Computed values

compound & space group & system & functional & remark & result & measured \\
\hline
Sr2RhZn & Amm2 & - & SevenNet-l3i5 (machine-learned potential) & - & θ_D from the mean sound velocity 182.6 K & - \\
BePb2SSe2 & I4mm & - & PET-OMAD-S (machine-learned potential) & - & ΔH_f -0.38 eV/atom & - \\
V5ReRu4 & P4/mmm & - & MACE-MPA-0 (machine-learned potential) & - & atomic volume 13.7 Å^3/atom & - \\
C14H24Ge2 & C2/m & at p = 4 GPa & HSE06+BSE & - & binding energy E_bind of the lowest momentum-direct exciton 1.705 eV; refractive index at 589 nm including excitonic effects 1.885 & - \\
CrTiSb & Pnma & - & PET-OMat-S (machine-learned potential) & - & atomic volume 17.5 Å^3/atom & - \\
ZrHgCu2S2Te2 & C2 & -2.25% strain along [001], no Poisson relaxation & r²SCAN & - & elastic strain energy 3.063 meV atom⁻¹; longitudinal stress in uniaxial tension (+) or compression (−) -1.602 GPa & - \\
AgC2N3 & Pnma & at p = 8 GPa & r²SCAN & - & unit cell dimension a 15.94 Å; b 3.115 Å; c-axis length 5.579 Å; ρ 4.169 g/cm^3; average nearest-neighbor distance ⟨d_NN⟩ 1.344 Å; shortest C nearest-neighbour distance 1.168 Å & AgC2N3 (Pnma): a = 16.133, b = 3.612, c = 5.983 Å (diffraction, on the paper's own axes) \\
C7H8N4Te & P21 & - & EV93 & - & computed band gap 1.53 eV & - \\
CuCoTi6 & I4/mmm & - & r2SCAN+rVV10 & - & atomic volume 15.1 Å^3/atom & - \\
Ni3Fe7 & C2/m & - & EAM (force field) & - & Voigt–Reuss–Hill shear modulus 79.96 GPa; Hill-averaged Young's modulus 209.9 GPa; ν_H 0.313; v_L (polycrystal) 5.745 km s⁻¹; speed of sound (shear waves, polycrystal) 2.999 km s⁻¹; θ_D from the mean sound velocity 454.9 K & Fe0.7Ni0.3 (alloy, fcc, Fm-3m): longitudinal speed of sound = 4.65 km/s (polycrystal, 298 K, austenitic, 30% Ni, ultrasonic), transverse speed of sound = 2.69 km/s (polycrystal, 298 K, austenitic, 30% Ni, ultrasonic) \\
Ge3SnHf2O9 & P4/mmm & at p = 1.5 GPa & r²SCAN & doubtful & m_e* 0.30 mₑ & - \\
NiZrSi2 & Pmn21 & - & HISS+SOC & - & computed band gap 0.00 eV & - \\
chalcopyrite MgSiP2 & I-42d & - & HSE & - & atomic volume 20.8 Å^3/atom & volume = 20.65 Å³/atom (diffraction) \\
HfY2MgO6 & R-3 & - & r²SCAN & - & ρ 6.381 g/cm^3; average nearest-neighbor distance ⟨d_NN⟩ 2.100 Å; unit cell dimension a 5.594 Å; c-axis length 13.73 Å; average distance from the Y site to its 3 nearest neighbors 2.214 Å & - \\
ordered Ti4Si0.5Ge0.5C2S & Imm2 & - & TPSS & - & DOS near E_F (about ±0.4 eV) 0.371 states/eV per atom & - \\
GaBSi4Sb2 & I-4 & - & WC & doubtful: it includes the strain energy of another functional's geometry & ΔH_f 0.16 eV/atom & - \\
VNbCaO6 & Cm & under +1.5% shear between [010] and [100] & r²SCAN & - & median optical transition energy 6.650 eV; elastic strain energy 0.487 meV atom⁻¹; τ_shear 0.788 GPa & - \\
BiMgRbCl6 & P312 & at p = 3 GPa & r²SCAN & - & median optical transition energy 9.190 eV & - \\
RuIr3O8 & Immm & uniaxial strain ε = +2% along [100] & GGA-PBEsol & - & computed band gap 0.00 eV & - \\
ordered InSe0.5S0.5 & R3m & - & r2SCAN+D3(BJ) & - & m_e* 0.15 mₑ & - \\
Ir2FeCr & Pmmm & ε_biax = +2% in the (001) plane & HISS & - & computed band gap 0.00 eV & - \\
Au2TeBr6 & R-3 & - & MACE-MPA-0+D3(BJ) (machine-learned potential) & without LO-TO splitting & ω_max(Γ) 166 cm-1 & - \\
Li3Pd7 & C2/m & in the Ni7Li3 lattice & GGA-PBEsol & doubtful: a control may not isolate what it is meant to, or may not be quite as described & DOS near E_F (about ±0.2 eV) 0.627 states/eV per atom & - \\
Nb6Cr2Sn & Imm2 & -1.5% biaxial strain in the (001) plane & r²SCAN & - & unit cell dimension a 3.197 Å; b 9.446 Å; c-axis length 9.919 Å; ρ 8.650 g/cm^3; average nearest-neighbor distance ⟨d_NN⟩ 2.669 Å; shortest Nb nearest-neighbour distance 2.589 Å & - \\